First-principles data

crystal, symmetry, expt., method, result
Mg2O5Zn3, "R3m, No. 160", -, SevenNet-l3i5 (machine-learned potential), elastic modulus C44 35.89 GPa; polycrystalline Poisson's ratio ν (Hill average) 0.349; aggregate compressional wave velocity VP 6.443 km s⁻¹; isotropic aggregate VS 3.099 km s⁻¹; elastic-constant Debye temperature TD 448.8 K
CdCoO6Zn4, "R3, No. 146", -, CHGNet 0.3.0 (machine-learned potential), elastic modulus C44 24.85 GPa; polycrystalline Poisson's ratio ν (Hill average) 0.387; aggregate compressional wave velocity VP 5.018 km s⁻¹; isotropic aggregate VS 2.153 km s⁻¹; elastic-constant Debye temperature TD 307.5 K
Cu, Fm-3m, "C44 75.4 GPa (single crystal, 298 K, adiabatic), Poisson's ratio 0.35 (298 K), longitudinal speed of sound 4760 m/s (298 K, annealed), transverse speed of sound 2300 m/s (298 K), Debye temperature 342 K (fcc, 0 K, calorimetric)", DFT (PBEsol), elastic modulus C44 91.65 GPa; polycrystalline Poisson's ratio ν (Hill average) 0.342; aggregate compressional wave velocity VP 5.116 km s⁻¹; isotropic aggregate VS 2.510 km s⁻¹; elastic-constant Debye temperature TD 373.3 K
CTaZr, "R3m, No. 160", -, SevenNet-0 (machine-learned potential), elastic modulus C44 32.30 GPa; polycrystalline Poisson's ratio ν (Hill average) 0.376; aggregate compressional wave velocity VP 5.082 km s⁻¹; isotropic aggregate VS 2.264 km s⁻¹; elastic-constant Debye temperature TD 305.5 K
Co3Mg2O5, "I-4m2, No. 119", -, SevenNet-0 (machine-learned potential), elastic modulus C44 45.59 GPa; polycrystalline Poisson's ratio ν (Hill average) 0.381; aggregate compressional wave velocity VP 6.184 km s⁻¹; isotropic aggregate VS 2.714 km s⁻¹; elastic-constant Debye temperature TD 395.7 K
greenockite (cadmium monosulfide), -, "C44 14.9 GPa, Poisson's ratio 0.38 (hexagonal, 293 K, polycrystal average from single-crystal data), longitudinal speed of sound 4500 m/s, or 4.5 km/s (hexagonal, point group 6mm, single crystal, extensional mode), transverse speed of sound 1.76 km/s, Debye temperature 215 K (wurtzite, calorimetric, low-temperature limit)", PET-OMat-S (machine-learned potential), elastic modulus C44 15.57 GPa; polycrystalline Poisson's ratio ν (Hill average) 0.352; aggregate compressional wave velocity VP 4.080 km s⁻¹; isotropic aggregate VS 1.951 km s⁻¹; elastic-constant Debye temperature TD 220.0 K
MoN2Ti, "P4/mmm, No. 123", -, PET-OMAD-S (machine-learned potential), elastic modulus C44 77.28 GPa; polycrystalline Poisson's ratio ν (Hill average) 0.328; aggregate compressional wave velocity VP 7.805 km s⁻¹; isotropic aggregate VS 3.947 km s⁻¹; elastic-constant Debye temperature TD 620.4 K
Al2NiRh, "P4/mmm, No. 123", -, MACE-MPA-0 (machine-learned potential), elastic modulus C44 107.9 GPa; polycrystalline Poisson's ratio ν (Hill average) 0.295; aggregate compressional wave velocity VP 6.526 km s⁻¹; isotropic aggregate VS 3.521 km s⁻¹; elastic-constant Debye temperature TD 500.2 K
Li2NbVO6, R3, -, SevenNet-l3i5 (machine-learned potential), elastic modulus C44 12.78 GPa; polycrystalline Poisson's ratio ν (Hill average) 0.330; aggregate compressional wave velocity VP 5.370 km s⁻¹; isotropic aggregate VS 2.703 km s⁻¹; elastic-constant Debye temperature TD 405.9 K
MoS2Se2W, "P-6m2, No. 187", -, PET-OMAD-S+D3(BJ) (machine-learned potential), elastic modulus C44 28.54 GPa
AlGa3Se6, "R3, No. 146", -, DFT (PBEsol), elastic modulus C44 16.86 GPa; polycrystalline Poisson's ratio ν (Hill average) 0.355; aggregate compressional wave velocity VP 4.389 km s⁻¹; isotropic aggregate VS 2.083 km s⁻¹; elastic-constant Debye temperature TD 252.7 K
TiAl3O6, R3, -, MACE-MPA-0 (machine-learned potential), elastic modulus C44 99.53 GPa; polycrystalline Poisson's ratio ν (Hill average) 0.280; aggregate compressional wave velocity VP 9.441 km s⁻¹; isotropic aggregate VS 5.218 km s⁻¹; elastic-constant Debye temperature TD 827.0 K